First-principles data

InAuMg (F-43m, No. 216); PBEsol; volume: 22.1 Å³/atom
Ag9Cu (P4/mmm); r2SCAN+SOC; volume: 16.7 Å³/atom
ordered AlCuSTe0.5Se0.5 (Cm, No. 8); r2SCAN+SOC; volume: 19.6 Å³/atom
ZnTe, +2.4% [001] uniaxial strain; revTPSS; volume: 28.2 Å³/atom [expt.: unstrained ZnTe (F-43m): volume = 28.22 Å³/atom (diffraction)]
ordered In0.2Al0.8P (R3m, No. 160), (0001) plane strained biaxially by -0.5%; PET-OMAD-S (machine-learned potential); volume: 21.2 Å³/atom
Au4Cr (C2/m, No. 12); HSE06; volume: 17.3 Å³/atom
SnCuCa (P4/nmm, No. 129); PBEsol; volume: 22.6 Å³/atom
ordered PdIn0.5Ga0.5 (P4/mmm, No. 123); LAK; volume: 17.2 Å³/atom